Computed values

Formula & Symmetry & System & Functional & Remark & Result & measured \\
\hline
tetragonal CuInTe$_{2}$ & I$\bar{4}$2d & temperature: 300 & Boltzmann equation in PET-MAD, on a structure that the potential relaxed and DFT didn't & - & share of the lattice thermal conductivity that is tunnelling between modes at 300 K by the Boltzmann equation in a learned potential 1.62 %; share of the heat-carrying phonons' scattering that is by four-phonon collisions at 300 K by the Boltzmann equation in a learned potential 18.9 %; free path beyond which half of the heat is carried at 300 K by the Boltzmann equation in a learned potential 140.8 nm; lattice thermal conductivity along a at 300 K by the Boltzmann equation in a learned potential 8.68 W/(m K); lattice thermal conductivity along b at 300 K by the Boltzmann equation in a learned potential 8.68 W/(m K); lattice thermal conductivity along c at 300 K by the Boltzmann equation in a learned potential 8.32 W/(m K) & thermal conductivity 4.9 W/(m K) (chalcopyrite, 300 K) \\
Mg2NCl & R-3m & - & r²SCAN & - & energy of formation -1.38 eV per atom & - \\
Cd2GeSiP4 & I-4 & temperature: 900, bands: hse06, carriers: holes, doping: 19 & perturbation theory (r2SCAN) & - & electronic permittivity, as AMSET was given it 10.2 & - \\
low-temperature monoclinic BiPO$_{4}$ & - & - & r²SCAN & - & lattice thermal conductivity along a at 300 K by the Boltzmann equation in r2SCAN 1.74 W/(m K); lattice thermal conductivity along b at 300 K by the Boltzmann equation in r2SCAN 1.38 W/(m K); lattice thermal conductivity along c at 300 K by the Boltzmann equation in r2SCAN 1.60 W/(m K); free path beyond which half of the heat is carried at 300 K by the Boltzmann equation in r2SCAN 2.8 nm; mean lattice thermal conductivity with one isotope of each element at 300 K by the Boltzmann equation in r2SCAN 1.47 W/(m K); share of the heat-carrying phonons' scattering that is by four-phonon collisions at 300 K by the Boltzmann equation in r2SCAN 15.4 % & - \\
orthorhombic Li$_{2}$TiTeO$_{6}$ & Pnn2 & - & r2SCAN+rVV10 & - & net moment 0.00 μB per atom & - \\
tetragonal LiAlTiO$_{4}$ & P4$_{3}$22 & - & r2SCAN+U+rVV10 & - & energy of formation -3.13 eV per atom & - \\
orthorhombic Ba$_{3}$TaAs$_{3}$O & Pnma & temperature: 300 & Boltzmann equation in PBEsol & - & mean lattice thermal conductivity at 300 K by the Boltzmann equation in PBEsol 1.80 W/(m K); lattice thermal conductivity in its worst direction at 300 K by the Boltzmann equation in PBEsol 1.18 W/(m K); ratio of the best direction's lattice thermal conductivity to the worst's at 300 K by the Boltzmann equation in PBEsol 1.91; mean width of the phonons, as a share of their frequency, at 300 K by the Boltzmann equation in PBEsol 1.42 %; share of the lattice thermal conductivity that is tunnelling between modes at 300 K by the Boltzmann equation in PBEsol 7.30 % & - \\
HoNi5B2 (holmium nickel boride) & Immm, #71 & - & r²SCAN & - & phonon-limited resistivity at 300 K along the best direction in r2SCAN 11.27 μΩ cm & - \\
orthorhombic NiTi$_{2}$O$_{5}$ & Cmcm & - & r2SCAN+U & - & largest atomic moment 1.68 μB; magnetisation 0.00 T; lead of parallel spins over the best other order -2 meV per magnetic atom & - \\
triclinic AgZn$_{3}$GaS$_{5}$ & P1 & - & r²SCAN & - & volume 20.4 Å³ per atom & - \\
Hf2TiN2 & R-3m & - & r2SCAN with the coupling to phonons & - & Sommerfeld coefficient γ in r2SCAN 4.62 mJ/(mol K²) & - \\
triclinic Na$_{2}$Mn$_{3}$O$_{7}$ & P$\bar{1}$ & temperature: 300, grain: 50, mass of: Na, mass: 108.0 & Boltzmann equation in r2SCAN+U, with Na's mass set to 108 & - & mean width of the phonons, as a share of their frequency, at 300 K by the Boltzmann equation in r2SCAN+U, with one element's mass changed 1.32 %; share of the lattice thermal conductivity that is tunnelling between modes at 300 K by the Boltzmann equation in r2SCAN+U, with one element's mass changed 10.10 %; share of the heat-carrying phonons' scattering that is by four-phonon collisions at 300 K by the Boltzmann equation in r2SCAN+U, with one element's mass changed 8.2 %; free path beyond which half of the heat is carried at 300 K by the Boltzmann equation in r2SCAN+U, with one element's mass changed 8.2 nm & - \\
Fe3Si & I-42m & (110) surface & r²SCAN & - & surface energy 1.72 J/m² & - \\
(101)-oriented monoclinic Rb$_{6}$AlSb$_{3}$ surface & P2$_{1}$/m & - & r2SCAN+rVV10 & - & surface energy 0.29 J/m² & - \\
(01$\bar{1}$5)-oriented rhombohedral Ba$_{3}$Nb$_{2}$O$_{8}$ surface & R$\bar{3}$ & - & r²SCAN & - & ionization potential 6.43 eV & - \\
trigonal HfZrN & P3m1 & - & r²SCAN & - & bulk modulus 163 GPa & - \\
monoclinic Sr$_{2}$FeAl$_{3}$O$_{8}$ & P2$_{1}$ & - & r2SCAN+U & - & shear modulus 43 GPa; Young's modulus 108 GPa & - \\
(113)-oriented orthorhombic Ba$_{2}$YInTe$_{5}$ surface & Cmc2$_{1}$ & - & r²SCAN & may be polar & surface energy 0.42 J/m² & - \\
(111)-oriented cubic Mo$_{3}$Ir surface & Pm$\bar{3}$n & - & GGA-PBEsol & - & work function 4.37 eV & - \\
monoclinic Mg$_{4}$SiS$_{6}$ & Cc & - & HSE06 with spin-orbit coupling, on the junction's k-mesh & - & computed band gap of the junction's crystal, with spin-orbit coupling 3.81 eV & - \\
Y2AgTe & Cmcm & - & r²SCAN & - & free path beyond which half of the heat is carried at 300 K by the Boltzmann equation in r2SCAN 9.9 nm; share of the heat-carrying phonons' scattering that is by four-phonon collisions at 300 K by the Boltzmann equation in r2SCAN 11.7 %; rise in the lattice thermal conductivity in r2SCAN at 300 K with one isotope of each element 0.83 % & - \\
orthorhombic MgFeTi$_{4}$O$_{10}$ & Amm2 & - & r2SCAN+U & - & shear modulus 72 GPa; Young's modulus 191 GPa & - \\
rhombohedral Li$_{3}$MgNi$_{4}$O$_{8}$ & R$\bar{3}$m & - & r²SCAN & - & density 4.95 g/cm³; energy above competing phases 27 meV/atom; cohesive energy 4.65 eV/atom; states at Fermi level 0.13 per eV per atom & - \\
orthorhombic ScHfGe$_{4}$ & Amm2 & - & r²SCAN & - & bulk modulus 101 GPa & - \\
orthorhombic NdGaO$_{3}$ & Pnma & - & r2SCANh & - & electronic permittivity 4.27; lowest optical vibration at Γ 96 cm⁻¹; highest vibration at Γ, with the longitudinal shift 712 cm⁻¹ & electronic permittivity 4.22 (along b, polarized infrared reflectance) \\
monoclinic ZrSnO$_{4}$ & P2/c & start: r²SCAN & GW (G0W0 from r2SCAN) & - & computed band gap 5.70 eV & - \\
monoclinic NaFe$_{3}$Al$_{9}$ & C2/m & - & r²SCAN & - & volume 15.1 Å³ per atom & - \\
tetragonal CuHg$_{2}$AlSe$_{4}$ & I$\bar{4}$2m & - & r2SCAN+rVV10 & - & volume 24.9 Å³ per atom & - \\
Cu2InGaTe4 & I-4 & - & r²SCAN & - & computed band gap 0.60 eV & Cu2InGaTe4 (alloy, I-42d): band gap 1.27 eV (film, optical absorption) \\
orthorhombic Y$_{2}$Ni$_{2}$Ga & Immm & - & r²SCAN & - & density 6.60 g/cm³; energy above competing phases -10 meV/atom; cohesive energy 4.63 eV/atom; states at Fermi level 0.57 per eV per atom & - \\
tetragonal CuIn$_{2}$Se$_{4}$ & I$\bar{4}$ & - & r²SCAN & - & resistivity at 300 K of a square wire 8 nm wide in r2SCAN, with any correction for spin-orbit coupling 97.5 μΩ cm; Drude lifetime of the electrons at 300 K in r2SCAN, with any correction for spin-orbit coupling 11.6 fs; phonon-limited resistivity at 77 K by Ziman's formula in r2SCAN, with any correction for spin-orbit coupling 14.02 μΩ cm; plasma energy in r2SCAN 2.51 eV; rise of the phonon-limited resistivity with temperature at 300 K in r2SCAN, with any correction for spin-orbit coupling 0.346 % per K; ratio of the highest to the lowest resistivity by direction in r2SCAN, with any correction for spin-orbit coupling 1.07 & - \\
monoclinic Zn$_{2}$(BO$_{3}$)(OH) & P2$_{1}$ & - & an optimally tuned hybrid (PBE-based) & - & tuned share of exact exchange at short range 34.2 %; spread of the Wannier function that it's tuned on 0.85 Å² & - \\